Calculated properties

LaSbSe [Imm2], 121Sb Mössbauer spectrum
functional: r2SCAN+rVV10
site-averaged isomer shift δ_IS (rel. to InSb): -1.06 mm/s

ε-Fe2N [#162]
functional: r²SCAN
optical reflectivity R at 450 nm: 48 %
optical reflectivity R at 550 nm: 50 %
optical reflectivity R at 633 nm: 51 %
optical reflectivity R at 650 nm: 51 %

intermetallic MnPtCu2 [#119]
functional: r2SCAN + spin-orbit coupling
magnetocrystalline anisotropy energy per unit volume: 2.34 MJ/m³
MAE: 0.77 meV per magnetic atom

Ca2CuAu3Ge4 [P-4m2]
functional: r²SCAN
abs(C_Q) for Cu: 2.13 MHz
highest nuclear quadrupole resonance frequency of copper: 1.06 MHz

Ba2AgOsO6 [I4/m]
functional: r²SCAN
magnetic moment per atom: 0.0 μB per atom

CrTaO4 (chromium tantalum oxide) [#13]
functional: HSE06
calculated smallest valence-to-conduction band separation at the same k-point: 4.13 eV
calculated electronic band gap E_g with SOC included: 3.94 eV
experiment: CrTaO4 (alloy, P42/mnm): band gap 2.82 eV (UV-vis diffuse reflectance)

RbTl2AuO2 (rubidium thallium gold oxide) [#58]
functional: r2SCAN+rVV10
formation energy: -0.8 eV atom⁻¹

Sr3LaCu2O8 (strontium lanthanum copper oxide) [#38]
functional: r²SCAN
unscreened free-electron (Drude) plasma energy: 3.42 eV
lowest bare plasma energy over all polarisations: 0.86 eV
energy of the lowest-lying plasmon: 3.05 eV
energy width of the transparent range above the plasmon: 0.00 eV
fraction of incident sunlight absorbed by an opaque specimen: 56 %
luminous transmittance T_lum for a 10 nm thin film: 64 %

Cs2TiF6 [Fm-3m]
functional: r²SCAN
calculated electronic band gap: 5.7 eV

C10H11ClN2OS [#2]
functional: r2SCAN + spin-orbit coupling
E_g (r2SCAN+SOC): 3.16 eV

intermetallic Ir3Sn7 [#229]
functional: r²SCAN
plasma frequency ω_p: 1.13 eV
square root of the mean-square Fermi velocity: 3.56 ×10⁵ m/s
interconnect figure of merit ρλ: 147 ×10⁻¹⁶ Ω m²

intermetallic Sr3Ca2Pt2 [#12]
functional: r²SCAN
resistivity–mean free path product along the worst axis: 71.7 ×10⁻¹⁶ Ω m²

Ir3InGa2 [P4/mmm]
functional: r²SCAN
density of electronic states at ε_F: 0.29 per eV per atom

La2Pt3Al4Sn [P-4m2]
functional: r²SCAN
Al 3p electron count per atom (filled states): 2.1
E_F-referenced center of mass of the occupied Al 3p partial DOS: -3.13 eV
Sn 5s electron count per atom (filled states): 1.2
E_F-referenced center of mass of the occupied Sn 5s partial DOS: -8.16 eV
Sn 5p electron count per atom (filled states): 2.7
E_F-referenced center of mass of the occupied Sn 5p partial DOS: -3.68 eV

intermetallic Ca3MgZn8 [#160]
functional: r²SCAN
imaginary part of the interband dielectric function at 3 eV: 5.5
imaginary part of the interband dielectric function at 5 eV: 4.2

cubic CsPbF3 [#221]
functional: HSE06
calculated smallest valence-to-conduction band separation at the same k-point: 3.81 eV
calculated electronic band gap E_g with SOC included: 2.69 eV
calculated smallest same-k valence-to-conduction gap with SOC: 2.69 eV

C13H12ClNO2 [#2]
functional: r2SCAN+rVV10
electron effective mass at 6° from the a axis: 3.6 m0
conduction-band effective mass 9° off the ac-plane normal: 7.7 m0

intermetallic Pd4PtAu3 [#139]
functional: r²SCAN
μ_0M: 0.11 T
spin polarization P at the Fermi energy: -29 %

CaScNpO6 (calcium scandium neptunium oxide) [#163]
functional: r2SCAN shifted to the HSE06 gap
threshold energy for direct absorption of 1 per micrometer: 3.23 eV
calculated onset energy in excess of the band gap E_g: 0.16 eV
threshold energy for direct absorption of 10 per micrometer: 4.12 eV
optical absorption coefficient for vertical transitions at a wavelength of 589 nm: 0.00 per μm
photovoltaic efficiency limit of a 0.5 μm film from direct optical transitions: 2.3 %

CsScF4 (cesium scandium fluoride) [#59]
functional: r²SCAN
formation energy: -3.9 eV atom⁻¹

intermetallic Ag2PdSn [#216]
functional: r²SCAN
Ag 4d projected DOS at the Fermi level (states/eV per Ag atom): 0.056
Pd 4d projected DOS at the Fermi level (states/eV per Pd atom): 0.27
Sn 5s projected DOS at the Fermi level (states/eV per Sn atom): 0.11
Sn 5p projected DOS at the Fermi level (states/eV per Sn atom): 0.52

As1 Nb5 Si2 [#140]
functional: r²SCAN
electric field gradient V_zz at Si: 2.16 ×10²¹ V/m²
asymmetry parameter η of the Si EFG tensor: 0.49
electric field gradient V_zz at As: 5.87 ×10²¹ V/m²
asymmetry parameter η of the As EFG tensor: 0.00
abs(C_Q) for As: 44.1 MHz
highest nuclear quadrupole resonance frequency of arsenic: 22.1 MHz

Tl4USe4 (thallium uranium selenide) [#12]
functional: r2SCAN+rVV10
μ_0M: 0.085 T

AgCuFeF6 (silver copper iron fluoride) [#15]
functional: r2SCAN+U
NN Fe–F separation: 1.89 Å
NN Cu–F separation: 1.92 Å
NN Ag–F separation: 2.35 Å